Computed values

According to r2SCAN with independent particles and HSE06's gap, where absorption reaches 1 per μm, tetragonal PbWO₄ (based on the r2SCAN crystal structure) (remark: by direct transitions alone, 0.12 eV above the indirect gap) has a computed optical energy gap of 4.55 eV. Experiment gives it an optical gap of 4.3 eV (exciton peak from polarized reflectivity). At the r2SCAN meta-GGA level, Bi2Hg3S2Cl8 in C2/m shows a cohesive energy of 2.35 eV/atom. At the DFT-LDA level, calcium fluoride (CaF₂) in Fm3̄m shows an ε(0) of 7.3. As measured, it has a static permittivity of 6.79 (fluorite, radio frequency). At the HSE06+D3 level, perovskite RbMnF₃ in Pm3̄m (remark: in its own antiferromagnetic order) shows a net magnetization of 0.00 Bohr magnetons per atom. According to optB88-vdW, K₂SiO₃ in P2₁/c has a ΔE_f of -2.54 eV/atom. Experiment gives K2SiO3 (phase not stated) a formation enthalpy of -365.9 kcal/mol (298 K). At the optB88-vdW level, barium ruthenium oxide (Ba₄Ru₃O₁₀) in Cmce shows a volume per atom of 14.8 Å³ per atom. According to PET-MAD (a learned potential that was trained on r2SCAN), at its own relaxed structure and not DFT's, alpha-CdSO₄ in Pmn2₁ has a ΔE_f of -1.53 eV/atom. Experimentally, CdSO4 (Pmn21) has a formation enthalpy of -935 kJ/mol, or -1.62 eV/atom (298 K). According to HSE06 hybrid DFT, Ti₃AlC₂ MAX phase (remark: without LO-TO splitting) has a highest optical phonon frequency at Γ of 694 cm^-1. In experiments on Ti3AlC2 (P63/mmc), the highest zone-centre phonon is 663 cm⁻¹ (by Raman scattering).